We ran HSE on NaAg2AlF6 (space group Fm-3m, no. 225) (at 3 GPa) and found that its computed band gap Eg is 4.37 eV. We ran LDA on RaSrSTe (space group R3m) and found that its computed band gap Eg is 1.61 eV. In the lab, MnCo2Si (Fm-3m) shows a band gap of 0 eV (full-Heusler, metallic, no gap). When Heusler MnCo2Si is calculated with LDA, the computed band gap Eg is 0.00 eV. When Tl2GeTe (space group I-42d, no. 122) is calculated with HSE, the computed band gap Eg is 0.00 eV. When ordered Hg0.5Zn0.5Se0.125S0.125Te0.75 (space group P1, no. 1) (+3.6% biaxial strain in the (001) plane) is calculated with HSE, the computed band gap Eg is 0.42 eV. We ran HSE on Rb2LiAsF6 (space group Fm-3m, no. 225) and found that its computed band gap Eg is 5.98 eV. When Li2O (Fm-3m) is measured, the band gap is 8.0 eV (single crystal). We ran r²SCAN on Li2O (space group P42/mnm, no. 136) and found that its computed band gap Eg is 4.22 eV. In the lab, Se (P3221) shows a band gap of 1.8 eV (grey (trigonal)). When trigonal Se (space group P3221, no. 154) is calculated with HSE06@PBE, the computed band gap Eg is 1.52 eV. When WAl5 (space group R32, no. 155) (-2% biaxial strain in the (10-10) plane) is calculated with r²SCAN, the computed band gap Eg is 0.00 eV. We ran optB86b-vdW on Hf5Ga3 (space group P63/mcm) and found that its computed band gap Eg is 0.00 eV. We ran r²SCAN on YAlCO (space group R-3m, no. 166) (-0.8% uniaxial strain along [11-20]) and found that its computed band gap Eg is 0.77 eV. When NaCoRhF6 (space group P312, no. 149) is calculated with HSE, the computed band gap Eg is 3.71 eV. We ran r2SCAN+D3(BJ)-ATM on ScPtCuSn (space group F-43m, no. 216) and found that its computed band gap Eg is 0.00 eV. When TiSiP (space group P4/nmm, no. 129) (+1.5% uniaxial strain along [110]) is calculated with HSE, the computed band gap Eg is 0.00 eV. We ran HSE on SrRh2SiGe (space group Fmm2) (I4mm order) and found that its computed band gap Eg is 0.00 eV. Experiment gives unstrained Ba3V2O8 (R-3m) a band gap of 3.8 eV (powder, diffuse reflectance). We ran GGA-PBEsol on palmierite-type Ba3V2O8 (+1% uniaxial strain along [1-100]) and found that its computed band gap Eg is 3.71 eV.